Calculated properties

HSE06+D3 run on Cd2ZnO3 (P-3m1, #164) finished: calculated band gap = 1.36 eV
OFR2 run on zeta-Ti4N3 finished: enthalpy of formation = -1.75 eV atom⁻¹
r2SCANh run on B20 cobalt monosilicide (P213, #198) finished: magnetization M = 0.00 μ_B/atom
the study of a defect (r2SCAN, against HSE06's band edges) run on hexagonal lanthanum oxide (P-3m1, #164), chlorine in an interstitial position (Cl_i) finished: E_f(defect) at EF = (EV + EC)/2 for the most favorable chemical potentials = 3.06 eV, interstitial formation energy at mid-gap (elemental reference) = 1.19 eV
r2SCAN+rVV10 run on Cs8Cu16ZrV7Se32 (P1) finished: shear modulus μ = 9 GPa, modulus of elasticity in tension = 23 GPa
LDA run on Y3GeN2 (P63/mmc) finished: shear modulus μ = 85 GPa, modulus of elasticity in tension = 210 GPa
PBEsol run on Ca7Ga3N2 (Cmmm, #65) finished: B0 = 48 GPa
r2SCAN+rVV10 run on Cd2GeTe4 (I-4, #82) finished: volumetric mass density = 5.84 g/cm³, formation energy with respect to competing phases = 5 meV per atom, cohesive energy = 2.70 eV atom⁻¹
r2SCAN run on Y3Ni19B10 (C2/m, #12), nitrogen in an interstitial position (N_i) finished: Eb of one added N atom = -0.57 eV, effective volume of one added nitrogen atom = 7.5 Å3, change in total cell magnetisation on addition of one nitrogen atom = 0.00 μ_B
r2SCANh run on cubic zinc sulfide finished: volume per atom = 19.6 A^3/atom; vs experiment: volume 19.84 Å³/atom (diffraction)
r2SCAN+rVV10 run on K3La(PO4)2 (P21/m, #11) finished: B0 = 61 GPa
r2SCAN run on NaInSe2 (R-3m, #166) finished: energy of the self-trapped hole level above the valence band maximum = 0.50 eV, energy gain upon hole self-trapping = 0.02 eV
r2SCAN+rVV10 run on Zr2Sb2H (C2/m, #12) finished: B0 = 103 GPa
r2SCAN+rVV10 run on Ca2ScO3 (Immm, #71), (010) surface plane finished: surface formation energy = 0.82 J/m^2
r2SCAN run on BaMg2F6 (P4/mmm, #123), (101) surface plane (remark: may be polar) finished: surface formation energy = 0.83 J/m^2
r2SCAN run on Na3BiZn2O6 (C2/m, #12) finished: enthalpy of formation = -1.56 eV atom⁻¹
HSE06 run on SrMg2Ga2N4 (P4/m, #83) finished: magnetization M = 0.00 μ_B/atom
r2SCAN run on NaAg2 (Fd-3m) finished: volume per atom = 20.7 A^3/atom; vs experiment: volume 20.72 Å³/atom (diffraction)
r2SCAN+rVV10 run on Ag16Hg7MnSn8Se8S24 (Cm, #8) finished: volume per atom = 24.9 A^3/atom
r2SCAN run on Ba24Hf5WO36 (P-3, #147) finished: volume per atom = 18.2 A^3/atom
HSE06 run on PtVO4 (I41md) finished: calculated band gap = 2.08 eV
r2SCAN run on MgNb3Ru4 (I4/mmm) finished: volumetric mass density = 9.53 g/cm³, formation energy with respect to competing phases = -17 meV per atom, cohesive energy = 6.14 eV atom⁻¹, D(EF) = 0.41 per eV per atom
r2SCAN run on Ba2LaO3 (Immm) finished: elongation of the Wulff shape = 1.07, particle flatness (Wulff model) = 1.043, area fraction of the dominant facet family in the Wulff shape = 31 %, ⟨γ⟩_Wulff = 0.48 J/m^2, nanoparticle formation energy (size 5 nm) = -2.789 eV atom⁻¹, particle sphericity from the Wulff construction = 0.90
r2SCAN+rVV10 run on NaCuHf2Se5 (Cmcm, #63) finished: magnetization M = 0.00 μ_B/atom
r2SCAN run on CePtSi (I41md, #109) finished: volume per atom = 21.4 A^3/atom
r2SCAN+rVV10 run on GaSiTe (R-3m, #166) finished: volumetric mass density = 4.69 g/cm³, formation energy with respect to competing phases = 25 meV per atom, cohesive energy = 3.70 eV atom⁻¹
r2SCAN+rVV10 run on thallium tantalum selenide (Tl3TaSe4) (I-43m, #217), (110) surface plane finished: IP = 5.41 eV
r2SCAN+rVV10 run on GeVTe6 (C2/m), (20-1) surface finished: surface formation energy = 0.19 J/m^2
r2SCAN+rVV10 run on PrIrBr (P-3m1, #164) finished: enthalpy of formation = -1.38 eV atom⁻¹
r2SCAN+rVV10 run on Rb2Pb2O3 (I213, #199), neutral oxygen vacancy defect (Vac_O), O-rich finished: defect formation energy = 3.71 eV
r2SCAN+U run on MgFeTi4O10 (Amm2, #38) finished: magnetization M = 0.00 μ_B/atom
r2SCAN run on Ca2CuIn3 (P3m1, #156) finished: magnetization M = 0.00 μ_B/atom